Simulation summary

Q: What does PET-OMat-S (machine-learned potential) give for Te (space group Pm$\bar{3}$m, No. 221) (applied [110]–[001] shear of +1.5%)?
A: The ΔE vs. the undeformed cell is 0.186 meV atom⁻¹ and the stress in shear is 0.139 GPa.

Task: estimate the WC result for ZrNi$_2$Sb (zirconium nickel antimonide) (space group P6$_3$/mmc, No. 194).
Answer: near-Fermi-level density of states (DOS, window half-width ≈ 0.2 eV) 0.745 states/eV per atom

Task: estimate the DFT (PBE) result for HfO$_6$PbSrTi (space group Pmm2, No. 25) (-2.4% uniaxial strain parallel to [100]).
Answer: harmonic mean of the directional hole effective masses 0.512 mₑ

Q: What does PBE+D4 give for hexagonal CdSe?
A: The lowest zone-center optical phonon frequency (negative if imaginary) is 25.64 cm⁻¹.

Q: What does HSE03 give for In$_5$AlN$_6$ (indium aluminum nitride) (space group P31m, No. 157)?
A: The calculated band-gap energy is 0.97 eV.

Task: estimate the DFT (PBEsol) result for intermetallic CoAl (space group Cm, No. 8).
Answer: V/N 11.8 A^3/atom

Task: estimate the DFT (PBEsol) result for rock-salt TaC (space group Fm-3m) (+3% uniaxial strain along [001], other dimensions held).
Answer: average distance from each atom to its closest neighbor 2.222 Å, minimum first-shell distance around C 2.222 Å and maximum distance from C to its first-shell neighbors 2.288 Å

Task: estimate the DFT (PBE) result for wurtzite CSi.
Answer: calculated band-gap energy 2.29 eV
As measured, CSi (P63mc) has a band gap of 3.3 eV (2H).

Task: estimate the hybrid DFT (HSE06) result for an atomically thin sheet of ZrSnS$_4$ (zirconium tin sulfide).
Answer: E$_{vac}$ − E$_{CBM}$ 6.03 eV

Q: What does DFT-LDA give for GeN$_4$Si$_2$ (space group P2$_1$/m, No. 11) (-1% uniaxial strain parallel to [100])?
A: The unit-cell parameter a is 7.624 Å, the cell length b is 2.954 Å, the length of lattice vector c is 7.738 Å, the ρ$_{calc}$ is 4.038 g/cm3, the average distance from each atom to its closest neighbor is 1.738 Å and the minimum first-shell distance around Ge is 1.808 Å.

Task: estimate the DFT (PBEsol) result for Ca$_3$P$_2$ (calcium phosphide) (space group P$\bar{3}$m1, No. 164) (+2% uniaxial strain parallel to [11$\bar{2}$0]).
Answer: harmonic mean of the directional hole effective masses 0.368 mₑ, ΔE vs. the undeformed cell 0.788 meV atom⁻¹ and axial stress under uniaxial loading (tensile positive) 0.530 GPa

Task: estimate the DFT-LDA result for Ag$_2$As$_2$CdHgS$_6$ (space group P1, No. 1) (remark: doubtful).
Answer: harmonic mean of the directional hole effective masses 0.712 mₑ

Task: estimate the DFT (PBEsol) result for GaAs (gallium arsenide) (space group P6$_3$mc, No. 186) (fixed InAs cell).
Answer: B$_0$ 23 GPa
In the lab, unstrained GaAs (zincblende, F-43m) shows a bulk modulus of 75.5 GPa (300 K).

Task: estimate the GFN1-xTB (tight binding) result for Ga$_3$AlN$_4$ (gallium aluminum nitride) (space group P$\bar{4}$3m, No. 215) (ε = +1% along [111], all other strain components zero).
Answer: ΔE vs. the undeformed cell 0.743 meV atom⁻¹ and axial stress under uniaxial loading (tensile positive) 1.861 GPa

Task: estimate the DFT (r2SCAN) result for WMo$_3$Te$_8$ (tungsten molybdenum telluride) (space group Pm, No. 6) (under 8 GPa).
Answer: near-Fermi-level density of states (DOS, window half-width ≈ 0.4 eV) 0.304 states/eV per atom

Task: estimate the DFT-LDA result for HfZr$_2$TiO$_8$ (hafnium zirconium titanium oxide) (space group C222, No. 21) (-3% isotropic strain within the (001) plane).
Answer: ΔE vs. the undeformed cell 14.36 meV atom⁻¹ and average in-plane stress (σ$_{xx}$ + σ$_{yy}$)/2 (tensile > 0) -5.707 GPa

Task: estimate the PET-OMAD-S (machine-learned potential) result for HfTiTaN$_3$ (hafnium titanium tantalum nitride) (space group P$\bar{3}$m1, No. 164).
Answer: B$_0$ 277 GPa

Task: estimate the DFT (r2SCAN) result for GeSi$_4$Sn$_3$ (space group Cm, No. 8) (+1% uniaxial strain parallel to [100]).
Answer: V/N 25.7 A^3/atom

Q: What does PBE+D3(BJ) give for S$_4$Se$_2$Sn$_3$ (space group C2/m, No. 12) (39% unlike-species pairs, C2/m ordering)?
A: The ΔE$_f$ is -0.49 eV/atom.

Q: What does PBE+D3(BJ) give for Ga$_2$NP (space group P3m1, No. 156) (under 10 GPa)?
A: The V/N is 14.6 A^3/atom.

Q: What does DFT (r2SCAN) give for TiSnS4 (space group Imma) (remark: doubtful: it includes the strain energy of another functional's geometry)?
A: The ΔE$_f$ is -0.93 eV/atom.

Q: What does DFT (PBE) give for W2MoGeSi5 (space group Cm) (-2% uniaxial strain along [010])?
A: The ΔE vs. the undeformed cell is 7.635 meV atom⁻¹ and the axial stress under uniaxial loading (tensile positive) is -8.783 GPa.

Q: What does DFT (PBE) give for Nb3VC2 (space group P3m1) (+1.2% shear strain between [0001] and [11-20])?
A: The average distance from each atom to its closest neighbor is 2.146 Å, the minimum first-shell distance around V is 2.072 Å and the maximum distance from V to its first-shell neighbors is 2.077 Å.

Q: What does DFT (PBE) give for Zr3CN2 (space group C2/m) (+1% uniaxial strain along [100])?
A: The calculated band-gap energy is 0.00 eV.

Task: estimate the DFT (PBE) result for Cs2ReCl6 (space group Fm-3m).
Answer: net magnetization 0.33 μB per atom

Q: What does PET-OMat-S+D3(BJ) (machine-learned potential) give for monoclinic InSe (space group C2/m, No. 12) (under 1.5 GPa) (remark: doubtful; without LO-TO splitting)?
A: The top zone-centre optical mode is 214 cm⁻¹.
As measured, InSe (gamma (layered), R3m) at ambient pressure has a highest zone-centre phonon of 227 cm⁻¹ (Raman).

Task: estimate the DFT (PBE) result for CNZr$_3$ (space group R$\bar{3}$, No. 148) (+0.8% uniaxial strain parallel to [0001]).
Answer: near-Fermi-level density of states (DOS, window half-width ≈ 0.2 eV) 0.722 states/eV per atom

Task: estimate the DFT (PBEsol) result for CdGeP$_2$ (space group R3m, No. 160) (-1.5% isotropic strain within the (0001) plane).
Answer: near-Fermi-level density of states (DOS, window half-width ≈ 0.2 eV) 0.273 states/eV per atom, ΔE vs. the undeformed cell 3.877 meV atom⁻¹ and average in-plane stress (σ$_{xx}$ + σ$_{yy}$)/2 (tensile > 0) -1.788 GPa

Q: What does DFT (PBEsol) give for Cd$_3$Pb$_2$S$_4$Se (space group Imm2, No. 44)?
A: The harmonic mean of the directional hole effective masses is 0.907 mₑ.

Q: What does rev-vdW-DF2 give for intermetallic Y$_3$Ga$_8$ (space group Immm, No. 71)?
A: The near-Fermi-level density of states (DOS, window half-width ≈ 0.4 eV) is 0.294 states/eV per atom.

Q: What does DFT (PBEsol) give for rock-salt ClLi (-1% isotropic strain within the (001) plane) (remark: without LO-TO splitting)?
A: The top zone-centre optical mode is 228 cm⁻¹.
Experiment gives ClLi (Fm-3m) a highest zone-centre phonon of 201 cm⁻¹ (film, far-infrared transmission).

Q: What does PET-OMat-S (machine-learned potential) give for GeSi (space group Cm, No. 8) (+3% uniaxial strain parallel to [100])?
A: The V/N is 24.1 A^3/atom.